Simulation summary

crystal	space group	case	theory	remark	highest zone-center phonon [cm-1]	measured
Y2PdRh	P4/mmm	-	PBEsol	without LO-TO splitting	202	-
antiperovskite InLa3O	#221	under 1.5 GPa pressure	HSE06	without LO-TO splitting	353	-
AuBa2P	#160	-	optB88-vdW	without LO-TO splitting	214	-
Cu3Au-type Ni3Mn	-	+2% strain applied along the [001] axis	PET-OMat-S (machine-learned potential)	without LO-TO splitting	286	-
Al3AgTi2	#65	(010) in-plane biaxial strain of -1.5%	r2SCAN	without LO-TO splitting	362	-
Nb3CrC4	Pm-3m	+1% biaxial strain in the (001) plane	PBEsol	without LO-TO splitting	636	-
Cu2Mg2Ba	#139	-0.75% strain applied along the [001] axis	HSE06	without LO-TO splitting	220	-
MgCd3SeTe3	Pmm2	+2% uniaxial strain along [010], other dimensions held	r2SCAN	without LO-TO splitting	258	-
Ti2Ge	#140	-	HSE06	without LO-TO splitting	351	-
β-InSe	P63/mmc	-	HSE06+D3	without LO-TO splitting	230	highest zone-centre phonon = 227 cm⁻¹ (micro-Raman at room temperature)
Hg4ZnS2Te3	#160	-	PET-OMat-S (machine-learned potential)	without LO-TO splitting	279	-
Ir2WTiY	#119	-	PBEsol	without LO-TO splitting	285	-
Zn8S6TeSe	#6	-	r2SCAN	without LO-TO splitting	326	-
AuCrSc2C	#123	under 4 GPa pressure	HSE06	without LO-TO splitting	750	-
SnCd2SiAs4	#82	-	PBEsol	without LO-TO splitting	367	-
NbTi3N4	#221	-	PET-OMAD-S (machine-learned potential)	without LO-TO splitting	579	-
CrTi2	#63	(001) plane strained biaxially by -1.5%, remaining dimensions unchanged	PBEsol	without LO-TO splitting	281	-
B2NP	Pmn21	-	PBEsol	without LO-TO splitting	996	-
Ti6MoWCo4	I4/mmm	-	PBEsol	without LO-TO splitting	327	-
fluorite-type cobalt disilicide	-	+4.5% [110]/[001] shear strain	r2SCAN	without LO-TO splitting	360	-
PtZrHfS6	#156	(0001) in-plane biaxial strain of +0.75%	rVV10	without LO-TO splitting	330	-
Ca2SF2	#164	+3% [0001]/[1-100] shear strain	PBEsol	without LO-TO splitting	327	-
PdPtCo2Si2	#99	uniaxially strained by +2.25% along [110], zero transverse strain	PET-OMat-S (machine-learned potential)	without LO-TO splitting	408	-
Na2CaSiSTe3	#8	-	r2SCAN	without LO-TO splitting	498	-